Simulation summary

Calculations on F3Li2Rb in I4/mmm with HISS yield a computed direct band gap of 10.65 eV.
Calculations on the B$_{4}$P$_{3}$As (11$\bar{2}$0) surface in #156 (film 8.1 angstroms in thickness) with DFT (LDA) yield a computed direct band gap of 1.308 eV.
With PBEsol+D3(BJ), we obtain for the ordered Ga$_{0.75}$Al$_{0.25}$P$_{0.75}$Sb$_{0.25}$ (11$\bar{2}$0) surface in #160 (film 7.9 angstroms in thickness) a computed direct band gap of 1.283 eV.
With DFT-HSE06, we obtain for the (100) surface of Bi3SbS6 in Cmc21 (10.9 Å film) (remark: doubtful: the cells may differ in a second way, such as a distortion that only some of them made, so their differences needn't come from the stated change) a computed direct band gap of 2.387 eV.
With DFT-r2SCAN, we obtain for NaAlSe$_{2}$ in #140 a computed direct band gap of 3.280 eV.
With DFT-HSE06, we obtain for a two-dimensional crystal of ordered W$_{0.5}$Mo$_{0.5}$S$_{0.5}$Te$_{1.5}$ in #11 (1L) a computed direct band gap of 1.618 eV.
Calculations on a two-dimensional crystal of MgSb$_{2}$F$_{8}$ in #12 (1L) with N12-SX yield a computed direct band gap of 6.573 eV.
Calculations on the Li$_{2}$CdGeS$_{4}$ (0 1 0) surface in #31 (film 13.6 angstroms in thickness) with DFT-PBEsol yield a computed direct band gap of 2.460 eV. Experiment gives bulk Li2CdGeS4 (Pmn21) a band gap of 3.15 eV.
Calculations on Ga5NPAs3 in Imm2 with HISS yield a computed direct band gap of 1.197 eV.
Calculations on the Ga$_{2}$Si$_{2}$O$_{7}$ (1 1 0) surface in #12 (film 4.8 angstroms in thickness) with DFT-r2SCAN yield a computed direct band gap of 3.787 eV.
Calculations on a two-dimensional crystal of cadmium chloride in #166 (1L) with HSE06@PBE yield a computed direct band gap of 5.312 eV. Experimentally, bulk CdCl2 (R-3m) has a band gap of 6.4 eV (single crystal, near-normal-incidence reflectance).
With DFT-HSE06, we obtain for the CdHg$_{2}$SeTe$_{2}$ (0 1 0) surface in #36 (film 3.9 angstroms in thickness) a computed direct band gap of 1.878 eV.